Simulation summary

With PBE0@PBE, we obtain for AlBP2 (R3m, no. 160) (biaxial ε_∥ = -1%, (11-20) plane) a calculated smallest valence-to-conduction band gap at the same k-point of 2.959 eV.
With DFT (PBEsol), we obtain for C54 TiSi2 (Fddd) (+2% biaxial strain in the (001) plane) a ρ(300 K) of 12.6 μΩ-cm. In experiments on unstrained TiSi2 (C54, Fddd), the resistivity is 15 μΩ cm (approximate).
With DFT (PBEsol), we obtain for ZrTi2C3 (P-3m1, no. 164) a V/N of 10.8 Å^3/atom.
Calculations on AlB2N2P (I-4m2, no. 119) with PET-MAD-S 1.6 (machine-learned potential) yield a bulk modulus of 207 GPa.
Calculations on NaTl-type LiCd (Fd-3m, no. 227) with PET-OMAD-S (machine-learned potential) yield a Voigt–Reuss–Hill shear modulus of 17.38 GPa, a modulus of elasticity (Hill average) of 45.77 GPa, an elastic modulus C11 of 48.99 GPa, an elastic modulus C12 of 38.01 GPa, an elastic modulus C44 of 35.67 GPa and a Poisson's ratio ν_H in the Hill approximation of 0.317.
With r2SCAN meta-GGA, we obtain for B2 YRh (Pm-3m, no. 221) (remark: without LO-TO splitting) a highest Γ-point phonon frequency of 144 cm-1.
Calculations on LiPb2Sn (Fm-3m, no. 225) with r2SCAN meta-GGA (remark: without LO-TO splitting) yield a highest Γ-point phonon frequency of 142 cm-1.
Calculations on cubic BAs (F-43m, no. 216) (biaxial ε_∥ = +1.5%, (001) plane) with PET-OMat-S+D3(BJ) (machine-learned potential) yield a V/N of 13.9 Å^3/atom. In the lab, unstrained BAs (F-43m) shows a volume of 13.63 Å³/atom (diffraction).
Calculations on LiGa (Fd-3m) with DFT (PBEsol) (remark: without LO-TO splitting) yield a highest Γ-point phonon frequency of 366 cm-1.
With DFT (PBE), we obtain for hexagonal NiSe (P63/mmc) a V/N of 15.5 Å^3/atom. Measurements on it find a volume of 15.55 Å³/atom (diffraction).
With r2SCAN meta-GGA, we obtain for NbWC (P4/nmm, no. 129) a density of 12.20 g/cm³, an average nearest-neighbor distance of 2.100 Å, a lattice constant a of 3.211 Å, a c-axis length of 7.623 Å and a mean distance between the W site and its first-shell neighbors of 2.075 Å.
With PET-OMat-S (machine-learned potential), we obtain for TiPtCoAl (P4mm) a heat of formation of -0.70 eV/atom.
With DFT (PBEsol), we obtain for A15 V3Ir (Pm-3n, no. 223) a V/N of 13.2 Å^3/atom. When it is measured, the volume is 13.70 Å³/atom (diffraction).
Calculations on Ti2NbC2N (I4mm, no. 107) with DFT (PBEsol) yield a bulk modulus of 295 GPa.
With DFT (PBEsol), we obtain for rock-salt LiCl (Fm-3m) (-3% biaxial strain in the (110) plane) a calculated electronic band gap of 6.29 eV. Measurements on unstrained LiCl (rock-salt, Fm-3m) find a band gap of 9.5 eV (approximate).
Calculations on KTaO3 (Pm-3m) (-1.5% uniaxial strain along [001]) with PET-OMAD-S (machine-learned potential) yield a V/N of 12.5 Å^3/atom. Experiment gives unstrained KTaO3 (Pm-3m) a volume of 12.69 Å³/atom (298 K, diffraction).
Calculations on zinc-blende InP (F-43m, no. 216) (uniaxial strain ∥ [111]: -2.4%) with HSE03 yield a calculated electronic band gap of 1.21 eV. Experiment gives unstrained InP (cubic, F-43m) a band gap of 1.34 eV (293 K).
Calculations on GaBP2 (P-4m2, no. 115) with PET-OMAD-S (machine-learned potential) yield a V/N of 15.4 Å^3/atom.
With optB88-vdW, we obtain for NaHF2 (R-3m, no. 166) a calculated smallest valence-to-conduction band gap at the same k-point of 7.008 eV.
With DFT-LDA, we obtain for cubic BaCl2 (Fm-3m) a bulk modulus of 39 GPa. Measurements on BaCl2 (Pnma) find a bulk modulus of 47.2 GPa.
With DFT (PBEsol), we obtain for α-GaN (biaxial ε_∥ = -2.25%, (0001) plane) a (0001) out-of-plane strain of 1.093 %.
With DFT (PBEsol), we obtain for KMgH3 (Pm-3m) (-0.75% uniaxial strain along [111]) an electron effective mass m* of 0.35 m0.
With r2SCAN meta-GGA, we obtain for tetragonal LaC2 (biaxial ε_∥ = -1.2%, (001) plane) a (001) out-of-plane strain of 0.186 %.
With DFT (PBEsol), we obtain for ScInN2 (P3m1) an electron effective mass m* of 0.20 m0.